First-principles data

At the DFT-HSE06 level, rubidium cobalt trifluoride (RbCoF3) (Cmcm) shows an electronic permittivity of 2.30, a refractive index of 1.52, a birefringence of 0.009, a reflectance below the gap of 0.042 and an electronic polarisability of 5.26 Å³ per formula unit. Experimentally, RbCoF3 (Pm-3m) has an electronic permittivity of 2.18 (infrared reflectivity fit) and a refractive index of 1.504 (powder, at 589 nm, grain immersion).

According to r2SCAN and r2SCAN+rVV10, F2O6S2Zn (P-3) has a highest polar longitudinal frequency of 1342 cm-1.